Compound & Symmetry & System & Method & Result & observed \\
\hline
KYHf$_2$O$_6$ & Fm-3m & - & DFT (PBE) & G$_H$ 90.33 GPa; Young's modulus (Voigt–Reuss–Hill average) 229.2 GPa; elastic constant C$_{11}$ 348.0 GPa; elastic constant C$_{12}$ 73.51 GPa; elastic constant C$_{44}$ 67.86 GPa & - \\
Fe$_4$Ni & Fmmm & - & EAM (force field) & G$_H$ 64.26 GPa; Young's modulus (Voigt–Reuss–Hill average) 169.9 GPa; Hill-averaged Poisson ratio 0.322; longitudinal acoustic velocity (polycrystalline average) 5.526 km/s; transverse acoustic velocity v$_T$ in polycrystalline form 2.830 km/s; θ$_D$^el 416.0 K & - \\
Sn3N4 & P31c & +1.2% uniaxial strain along [1-100] & SevenNet-l3i5 (machine-learned potential) & volume 18 Å³ per atom & - \\
PbGe7 & P3m1 & - & DFT (PBEsol) & lattice parameter along the a axis 4.098 Å; lattice parameter c 13.65 Å; ρ 5.982 g/cm3; average nearest-neighbor distance 2.495 Å; distance from lead to the closest atom in its first coordination shell 2.643 Å; maximum distance from Pb to its first-shell neighbors 2.714 Å & - \\
alpha-W2C & P-3m1 & +1.6% biaxial strain in the (0001) plane & MACE-MPA-0 (machine-learned potential) & E$_{strained}$ − E$_{unstrained}$ 8.225 meV atom⁻¹; mean in-plane stress σ$_∥$ (positive = tensile) 6.525 GPa & - \\
Ti4V3N7 & C2/m & +1% uniaxial strain along [100] & DFT-LDA & volume 9 Å³ per atom & - \\
InGaO$_3$ & R-3c & - & MACE-MPA-0 (machine-learned potential) & volume 11 Å³ per atom & InGaO3 (P63/mmc): volume 11.42 Å³/atom (diffraction) \\
rhombohedral LuYAl2O6 & R32 & biaxially strained by +2% in the (0001) plane & DFT (PBE) & lattice strain perpendicular to the (0001) planes -0.925 % & - \\